Computed values

Cs2PbGeI6 (P4/mmm), at 6 GPa by HSE06 → calculated band gap 0.46 eV
BST50 (BaSrTi₂O₆) (No. 123) by HSE06 → calculated band gap 3.14 eV; vs observed: BaSrTi2O6 (alloy, Pm-3m): band gap = 3.46 eV (film, optical absorption edge)
Ag₅PS₄Cl₂ (No. 38), +1.6% biaxial strain parallel to (010) by PBE → calculated band gap 1.27 eV; vs observed: unstrained Ag5PS4Cl2 (Amm2): optical gap = 2.71 eV (at room temperature, by diffuse reflectance)
Sb₄Se₃Te₃, atomically thin sheet, strained -3% along both in-plane axes by HSE06@PBE → calculated band gap 0.55 eV